Simulation summary

When C₂HfTi(010) in Pmmn, #59 (thickness t = 6.8 Å) is calculated with GGA-PBE, the surface energy σ is 1.64 J/m2. When La_Ba in trigonal barium disilicide in P3̄m1, #164 (1 in every 9 substituted) is calculated with GGA-PBEsol, the density of states within about 0.4 eV of the Fermi energy is 0.346 states/eV per atom. When chalcopyrite-type zinc silicon phosphide is calculated with r²SCAN, the unit-cell edge length a is 5.373 Å, the unit-cell parameter c is 10.46 Å, the mass per unit volume is 3.420 g/cm³, the average nearest-neighbour interatomic distance is 2.280 Å and the shortest interatomic distance d_min is 2.253 Å. Experiment gives it a = 5.401 Å (chalcopyrite, 298 K) and a density of 3.35 g/cm³ (chalcopyrite, pycnometric). When a free-standing 2D crystal of silicon arsenide (SiAs) is calculated with GGA-PBEsol, the conduction band minimum below the vacuum level is 3.79 eV. When AlN₂Sc(001) in I4₁/amd, #141 (thickness t = 8.4 Å) is calculated with WC, the theoretical lowest direct bandgap is 1.264 eV. When Cu3Au-type InLa₃(111) (thickness t = 14.7 Å) is calculated with GGA-PBE, the electron work function is 3.03 eV. We ran LDA on AgInNaY(110) in P4mm, #99 (thickness t = 10.3 Å) and found that its theoretical bandgap energy is 0.00 eV. We ran HSE06 on neutral V_Pb (8-fold site) in orthorhombic lead hafnate in Pbam, #55 (40-site supercell) and found that its theoretical maximum gap around the Fermi energy is 3.736 eV and its theoretical occupied-unoccupied gap is 0.000 eV. As measured, undoped PbHfO3 (perovskite, Pbam) has a band gap of 3.4 eV (optical measurement). When Co₄GeSi(010) in P2₁/m, #11 (thickness t = 3.7 Å) is calculated with GGA-PBEsol (remark: doubtful), the net spin moment is 0.81 μ_B/atom. When Sn_In (site 1 of 2) in GaIn₂N₃ in P3m1, #156 (1 in every 8 substituted) is calculated with r²SCAN, the theoretical occupied-unoccupied gap is 0.000 eV. We ran LDA on GeSiSn₂(112̄0) in R3m, #160 (4.2 Å thick hydrogen-passivated film) and found that its E_vac − E_VBM is 5.11 eV. We ran GGA-PBEsol on Ga2In3As5 in R3m and found that its formation energy from the elements is -0.21 eV/atom.